First-principles data

## (100)-oriented tetragonal LaIrGe₃ surface in I4mm, 6.7 Å slab
revPBE results
remark: doubtful
density of states within about 0.2 eV of the Fermi energy: 0.351 states/eV per atom

## (001)-oriented theta-Al₂O₃ surface, 21.9 Å slab
DFT-PBE results
ionization energy: 6.61 eV

## (11-20)-oriented trigonal MgMnMo₂N₄ surface in P-3m1, 7.1 Å slab
DFT-PBEsol results
E_vac − EF: 4.10 eV

## orthorhombic RuAsP in Pmn2₁, Va_As⁰, 24-atom supercell, referenced to the pure elements
DFT-PBEsol results
defect formation energy: 3.08 eV

## monoclinic Cd₃Ga₂O₆ in Cm, Cuᵢ⁰, cell size N_atoms = 33
DFT-PBEsol results
maximum host-atom displacement: 1.978 Å

## tetragonal Hf₂GeSiO₈ in I-4
DFT-PBEsol results
compression modulus: 241 GPa

## 2H-MoS₂, As_S, +0.75% biaxial strain in the (0001) plane, 1/16 doping
PBE+D3(BJ) results
cell parameter a: 3.173 Å
unit-cell parameter c: 11.91 Å
⟨d⟩ from the doped site to its 3 NNs: 2.526 Å
relative change in mean atomic volume: -1.275 %

## (110)-oriented rutile-type SiO₂ surface, 14.8 Å slab
HSE06@PBE results
calculated electronic band gap: 5.90 eV
experiment: bulk SiO2 (P42/mnm): optical gap = 8.75 eV (single crystal, 290 K, optical absorption threshold)

## monoclinic MgHgZn₄O₆ in Cm
AM05 results
average volume per atom: 12.8 Å³/atom

## (100)-oriented MnP-type CrP surface in Pnma, 10.6 Å slab
SevenNet-0 (machine-learned potential) results
E_surf: 1.95 J m⁻²

## hexagonal ScIn₂GaO₆ in P-6m2
DFT-PBE results
low-frequency dielectric constant: 15.3

## cubic GeC₇ in P-43m, Hᵢ⁰, cell size N_atoms = 64
DFT-PBE results
calculated largest eigenvalue gap in the neighborhood of the Fermi level: 1.010 eV
calculated gap between the highest occupied and lowest unoccupied levels: 0.625 eV